[r2SCAN meta-GGA] tetragonal LaRhPtSn2 [P4/nmm]: calculated band gap with SOC = 0.00 eV
[r2SCAN meta-GGA] cubic SrPb3 [Pm-3m]: calculated band gap with SOC = 0.00 eV; vs measured: band gap 0 eV (a metal, no gap)
[HSE06 hybrid DFT] cubic Rb4CaU3O12 [Im-3m]: calculated band gap with SOC = 3.17 eV
[r²SCAN+rVV10] hexagonal Sr2Ca3Sb3 [P6_3/mcm]: calculated band gap with SOC = 0.00 eV
[r2SCAN meta-GGA] Ag3Au3Al2 [Pmmm]: calculated band gap with SOC = 0.00 eV
[r2SCAN meta-GGA] monoclinic TlBaSrCa2Cu3O9 [Pm]: calculated band gap with SOC = 0.00 eV
[r2SCAN meta-GGA] hexagonal Sc3Pt3Al2 [P6_3/mcm]: calculated band gap with SOC = 0.00 eV
[r2SCAN meta-GGA] orthorhombic PtCu4Au [Pmmm]: calculated band gap with SOC = 0.00 eV